DFT results

formula  space group  method  calculated E_gap [eV]  experimental value
RuSiP  P21/c  HSE06  0.0  -
OsPdP6 (osmium palladium phosphide)  C2/m  r2SCAN  0.0  -
Li2Mg2HfSe5  C2/m  HSE06  2.1  -
BaS3 (barium sulfide)  P2_12_12  r²SCAN+rVV10  1.2  BaS3 (P-421m): optical gap = 2.6 eV (give or take 0.1, at room temperature, from a Tauc plot of transmittance, on a polycrystalline film)
SbF3  Aea2  r2SCAN  5.2  SbF3 (Ama2): optical gap = 4.3 eV (UV-vis-NIR absorption edge)
BaHgSnS4 (barium mercury tin sulfide)  Ama2  r²SCAN+rVV10  2.3  band gap = 2.77 eV (powder)
LiGe2N3  Cmc2_1  r²SCAN+rVV10  2.0  -
C3N3Cl3  C2/c  HSE06+D3  5.3  -
Na6OS2  P-62m  HSE06  2.5  -
Zr3CON  Imm2  PBE  0.0  -
SiSe2  Pna2_1  HSE06  3.1  SiSe2 (phase not stated): band gap = 2.4 eV
Na2PdTeSe  Cmc2_1  HSE06  1.3  -